Simulation summary

crystal, space group, case, functional, calculated lowest direct bandgap [eV], experiment
BaSnSSe, Pmm2, -, LDA, 0.561, -
chalcostibite copper antimony disulphide, -, +1.5% uniaxial strain along [100], DD-r2SCANH, 1.468, "unstrained CuSbS2 (orthorhombic chalcostibite, Pnma): smallest direct gap 1.41 eV (powder, UV-VIS-NIR diffuse reflectance)"
BiSb3SeTe5, Cm, -, HSE, 0.398, -
Zn3S2Se, P63mc, -, HSE, 2.772, -